compound	space group	system	functional	result	expt.
SiP (silicon monophosphide)	-	atomically thin sheet	PBE	lattice parameter along the a axis 3.534 angstrom; unit-cell edge length b 20.56 angstrom; height difference Δz between the highest and lowest atoms 4.730 angstrom	-
Ga2AsSb	R3m	-	r2SCAN	lattice parameter along the a axis 4.179 angstrom; cell length c 40.93 angstrom	-
TiNiSi$_4$	R$\bar{3}$m	Al incorporated on the Si sublattice (7-fold site), sublattice concentration 1/16	PBEsol	lattice parameter along the a axis 3.651 angstrom; cell length c 22.73 angstrom; mean dopant-site bond length (CN = 7) 2.535 angstrom; ΔV/V (per-atom volumes) 0.859 %	-
CrB (chromium monoboride)	-	slab model of the (001) surface, approximately 9 Å thick	PBEsol	lattice parameter along the a axis 2.898 angstrom; unit-cell edge length b 7.778 angstrom; average distance from each atom to its closest neighbor 1.936 angstrom; height difference Δz between the highest and lowest atoms 7.250 angstrom	-
InP (indium monophosphide)	-	-	PBE	lattice parameter along the a axis 5.961 angstrom; crystal density 4.573 g cm⁻³; average distance from each atom to its closest neighbor 2.581 angstrom; mean interatomic distance between indium and its 4 nearest neighbouring atoms 2.581 angstrom	a = 5.869 Å (zincblende, table headed low temperature), density = 4810 kg/m³ (zincblende, 298 K)
NbWMo	Fmm2	-	PBEsol	lattice parameter along the a axis 3.175 angstrom; unit-cell edge length b 4.513 angstrom; cell length c 13.48 angstrom; crystal density 12.82 g cm⁻³; average distance from each atom to its closest neighbor 2.715 angstrom; min. internuclear distance 2.693 angstrom	-
Cd$_2$SSe	P3m1	Sb incorporated on the Se sublattice (site 1 of 3), sublattice concentration 1/9	r2SCAN	lattice parameter along the a axis 4.249 angstrom; cell length c 21.06 angstrom; mean dopant-site bond length (CN = 4) 2.748 angstrom; ΔV/V (per-atom volumes) 1.120 %	-
tetragonal iron hemiboride	I4/mcm	-	PBEsol	lattice parameter along the a axis 5.008 angstrom; cell length c 4.179 angstrom; crystal density 7.761 g cm⁻³; average distance from each atom to its closest neighbor 2.124 angstrom; min. internuclear distance 2.090 angstrom	a = 5.078 Å (CuAl2 type), density = 7.3 g/cm³ (298 K)
Cu$_2$InGaO$_4$	P$\bar{3}$m1	Ge incorporated on the In sublattice, sublattice concentration 1/4	PBEsol	lattice parameter along the a axis 3.104 angstrom; cell length c 11.52 angstrom; mean dopant-site bond length (CN = 6) 1.945 angstrom; ΔV/V (per-atom volumes) -1.512 %	-
Co$_2$Cu	P$\bar{3}$m1	-	PBEsol	lattice parameter along the a axis 2.473 angstrom; cell length c 6.119 angstrom; crystal density 9.295 g cm⁻³; average distance from each atom to its closest neighbor 2.421 angstrom; min. internuclear distance 2.395 angstrom	-
GeSi$_2$	P3m1	-	LDA	lattice parameter along the a axis 3.873 angstrom; cell length c 18.96 angstrom	-
La$_2$SnS$_5$	Pbam	-	PBE	lattice parameter along the a axis 7.944 angstrom; unit-cell edge length b 11.36 angstrom; cell length c 4.045 angstrom	-
Li$_2$IrGa	F$\bar{4}$3m	-	r2SCAN	lattice parameter along the a axis 5.934 angstrom	-
zinc-blende GaSb	F-43m	-	PBEsol	lattice parameter along the a axis 6.113 angstrom; average distance from each atom to its closest neighbor 2.647 angstrom; mean interatomic distance between antimony and its 4 nearest neighbouring atoms 2.647 angstrom	a = 6.096 Å (300 K)
Rb3InS3	C2/m	-	PBEsol	lattice parameter along the a axis 8.901 angstrom; unit-cell edge length b 13.55 angstrom; cell length c 7.837 angstrom	-
rutile magnesium difluoride	-	Cu incorporated on the Mg sublattice, -2.4% (001) epitaxial strain, dopant fraction 1/8	PBEsol	lattice parameter along the a axis 4.514 angstrom; cell length c 3.128 angstrom; mean dopant-site bond length (CN = 6) 2.014 angstrom; ΔV/V (per-atom volumes) 0.685 %	-
TaNbN$_2$	Pmc2$_1$	-	PBE	lattice parameter along the a axis 3.204 angstrom; unit-cell edge length b 5.725 angstrom; cell length c 5.678 angstrom; crystal density 9.624 g cm⁻³; average distance from each atom to its closest neighbor 2.054 angstrom; min. internuclear distance 2.018 angstrom	-
AuInSn	C2/m	-	PBE	lattice parameter along the a axis 13.58 angstrom; unit-cell edge length b 3.776 angstrom; cell length c 6.459 angstrom; crystal density 9.601 g cm⁻³; average distance from each atom to its closest neighbor 2.883 angstrom; lattice parameter β (conventional cell) 116.0 °	-
SbNiO$_3$	R3	-	r2SCAN	lattice parameter along the a axis 5.279 angstrom; cell length c 14.48 angstrom	-
ScNbGa2Sb2	Amm2	-	PBEsol	lattice parameter along the a axis 3.931 angstrom; unit-cell edge length b 3.941 angstrom; cell length c 15.01 angstrom; crystal density 7.440 g cm⁻³; average distance from each atom to its closest neighbor 2.803 angstrom; min. internuclear distance 2.783 angstrom	-
In$_2$SeS	P6$_3$mc	-	r²SCAN+D3(BJ)	lattice parameter along the a axis 3.945 angstrom; cell length c 16.72 angstrom	-
LiFeAs (lithium iron arsenide)	P4/nmm	-	PBE	lattice parameter along the a axis 3.783 angstrom; cell length c 6.155 angstrom; crystal density 5.192 g cm⁻³; average distance from each atom to its closest neighbor 2.468 angstrom; min. internuclear distance 2.351 angstrom	a = 3.776, c = 6.357 Å (single crystal, 300 K, single-crystal X-ray diffraction)
Y$_3$TaO$_7$	Cmcm	-	PBE	lattice parameter along the a axis 7.454 angstrom; unit-cell edge length b 10.55 angstrom; cell length c 7.511 angstrom	-
LiNbO2	P63/mmc	Zr substituting for Nb, under +1% of biaxial strain in the (0001) plane, 1 in 8	PBE	lattice parameter along the a axis 2.948 angstrom; cell length c 10.49 angstrom; mean dopant-site bond length (CN = 6) 2.186 angstrom; ΔV/V (per-atom volumes) 0.049 %	-
GaBS2	P-6m2	C substituting for B, under -1.2% of biaxial strain in the (0001) plane (on the ordered crystal's own axes), 12.5% C	rev-vdW-DF2	lattice parameter along the a axis 3.247 angstrom; cell length c 14.77 angstrom; mean dopant–nearest-neighbour distance 1.556 angstrom; ΔV/V (per-atom volumes) -0.326 %	-
CuZnS2	P3m1	P substituting for S (next to 1 Cu and 3 Zn), under +2% of biaxial strain in the (0001) plane, 5.56% P	PBEsol	lattice parameter along the a axis 3.741 angstrom; cell length c 6.066 angstrom; mean dopant-site bond length (CN = 4) 2.310 angstrom; ΔV/V (per-atom volumes) -0.341 %	-
RuCoNiAl$_6$	P3m1	-	PBEsol	lattice parameter along the a axis 4.021 angstrom; cell length c 9.857 angstrom; crystal density 4.579 g cm⁻³; average distance from each atom to its closest neighbor 2.434 angstrom; min. internuclear distance 2.407 angstrom	-
In$_3$Ga$_4$P$_2$As$_5$	R3m	Te incorporated on the As sublattice (site 3 of 5), 20% Te doping	r2SCAN	lattice parameter along the a axis 4.158 angstrom; cell length c 72.72 angstrom; mean dopant-site bond length (CN = 4) 2.782 angstrom; ΔV/V (per-atom volumes) 6.218 %	-
Zn$_4$Te$_3$S	P$\bar{4}$3m	-	PBEsol	lattice parameter along the a axis 5.894 angstrom	-
ScInN$_2$	I4$_1$/amd	-	PBEsol	lattice parameter along the a axis 4.584 angstrom; cell length c 9.079 angstrom	-
Al$_4$P$_2$AsSb	R3m	-	r2SCAN	lattice parameter along the a axis 4.028 angstrom; cell length c 39.59 angstrom	-
TaNbW$_2$Se$_8$	Pmm2	Bi incorporated on the Se sublattice (site 3 of 4), sublattice concentration 1/16	r²SCAN+D3(BJ)	lattice parameter along the a axis 3.344 angstrom; unit-cell edge length b 13.39 angstrom; cell length c 5.776 angstrom; mean dopant-site bond length (CN = 3) 3.003 angstrom; ΔV/V (per-atom volumes) 1.093 %	-